DFT results

rocksalt YS by DFT (PBEsol) => volume 20 Å³ per atom; vs measured: volume = 20.65 Å³/atom (diffraction)
Be2YN2Cl [P-6m2], (0001) plane strained biaxially by +1.6% by DFT (PBE) => volume 12 Å³ per atom
Zr2N [P42/mnm] by DFT (PBEsol) => volume 16 Å³ per atom
FePt2Cu [Pmmm], under uniaxial strain of -1% in the [010] direction by DFT (PBEsol) => volume 13 Å³ per atom
BaSrRu2O6 [Fm-3m] by MACE-MPA-0 (machine-learned potential) => volume 13 Å³ per atom
WSi2 [Fm-3m] by DFT (PBEsol) => volume 17 Å³ per atom; vs measured: WSi2 (I4/mmm): volume = 13.48 Å³/atom (diffraction)
GeSSe [P3m1] by PBE+D3(BJ) => volume 21 Å³ per atom
rock-salt HfN [Fm-3m], -1.5% biaxial strain in the (001) plane by SCAN => volume 11 Å³ per atom; vs measured: unstrained HfN (Fm-3m): volume = 11.53 Å³/atom (diffraction)
Fe3Zn6Al4 [P63/mmc] by DFT (PBE) => volume 14 Å³ per atom
SnGe4S5 [Cm] by DFT (PBEsol) => volume 20 Å³ per atom
Pd2SeTe [P-6m2], -1% biaxial strain in the (0001) plane by DFT (PBE) => volume 20 Å³ per atom
NbMoTiVSi4 [Pmm2], (010) plane strained biaxially by -1.2% by PET-MAD-S 1.6 (machine-learned potential) => volume 14 Å³ per atom
SiGe [R-3m], (10-10) plane strained biaxially by +3% by DFT-LDA => volume 22 Å³ per atom
Al3AsSb2 [P3m1] by DFT (PBE) => volume 28 Å³ per atom
PtNi3Cu2Al4 [P3m1] by DFT (PBE) => volume 14 Å³ per atom
BaCdPF [P4/nmm], (001) plane strained biaxially by +1.5% by DFT (PBE) => volume 23 Å³ per atom